First-principles data

Task: estimate the PBEsol+D3(BJ) result for AuCuIn2Te4 [Fmm2].
Answer: calculated band gap 0.00 eV

In experiments on PbS (Fm-3m), the band gap is 0.4 eV (bulk).
Task: estimate the HSE06 result for rock-salt lead sulphide.
Answer: calculated band gap 0.94 eV

Measurements on bulk Au (Fm-3m) find a band gap of 0 eV (a metal, no gap).
Task: estimate the HSE06 result for the (311) surface of Au [Im-3m] (6.4 Å film).
Answer: calculated band gap 0.00 eV

Q: What does r²SCAN+SOC give for the (100) surface of Pt2AgZn2 [P4/mbm] (3.7 Å film)?
A: The calculated band gap is 0.00 eV.

Q: What does HSE06 give for La3YSb4 [Cmmm]?
A: The calculated band gap is 0.00 eV.

Q: What does HSE06 give for the (100) surface of MgNi₂Si₂ [#139] (9.5 Å thick film)?
A: The calculated band gap is 0.00 eV.

Task: estimate the r2SCAN result for the (100) surface of BaCoTe₂O₈ [#12] (12.7 Å thick film) (remark: doubtful).
Answer: calculated band gap 0.25 eV

Task: estimate the HSE06 result for SrFe₂NAs [#63].
Answer: calculated band gap 0.00 eV

Task: estimate the r²SCAN+D3(BJ) result for HfZr₂S₂Se₄ [#8].
Answer: calculated band gap 0.83 eV

Q: What does HSE12+SOC give for the (110) surface of RbAuC₂ [#123] (9.5 Å thick film)?
A: The calculated band gap is 3.06 eV.

Task: estimate the HSEsol result for MnGaB [#65].
Answer: calculated band gap 0.00 eV

In experiments on Sr2TiO4 (I4/mmm), the band gap is 3.52 eV (powder, 295 K, diffuse reflectance).
Q: What does HSE06 give for Ruddlesden-Popper distrontium titanate?
A: The calculated band gap is 3.50 eV.

Q: What does PBEsol give for Fe₂PdPtTe₈ [#12]?
A: The calculated band gap is 0.00 eV.

Task: estimate the MS-PBEl result for a slab cut parallel to the (100) plane of Ta₄Rh₅ (around 8 Å thick, {110} surface in the parent cubic setting, substitutional Ru on the outermost Rh sites).
Answer: calculated band gap 0.00 eV

Q: What does r2SCAN give for the (010) surface of Cd₄S₃Se [#12] (3.9 Å thick film)?
A: The calculated band gap is 1.41 eV.

Task: estimate the HSE06+D3 result for a two-dimensional structure of Al₂B₄N₅P [#146] (2 monolayers).
Answer: calculated band gap 2.03 eV